According to DFT (PBE), the (110) surface of InTlK$_2$ (F$\bar{4}$3m) (8.7 Å film) has a work function of 2.06 eV. At the RPBE level, the (100) surface of WP$_2$ (C2/m) (7.4 Å film) shows a work function of 4.59 eV. At the r2SCAN meta-GGA level, the (001) surface of δ-HfN (11.3 Å film) shows a work function of 2.20 eV. When HfN (Fm-3m) is measured, the work function is 3.7 eV. According to DFT-LDA, an ultrathin sheet of 2H-TaS$_2$ (3 layers) has a work function of 6.19 eV. Experiment gives TaS2 (P63/mmc) a work function of 5.6 eV. According to DFT (PBEsol), the (10-10) surface of MnBi (P63/mmc) (14.6 Å film) has a work function of 4.36 eV. At the DFT-LDA level, an ultrathin sheet of ordered FePS$_{1.5}$Se$_{1.5}$ (Cm) (2 layers) (remark: doubtful) shows a work function of 5.17 eV. According to DFT (PBE), an ultrathin sheet of ordered CoI$_{0.5}$Cl$_{1.5}$ (remark: doubtful) has a work function of 5.81 eV. According to DFT (PBEsol), the (001) surface of NbTi$_2$CN$_2$ (Immm) (4.6 Å film) has a work function of 3.12 eV.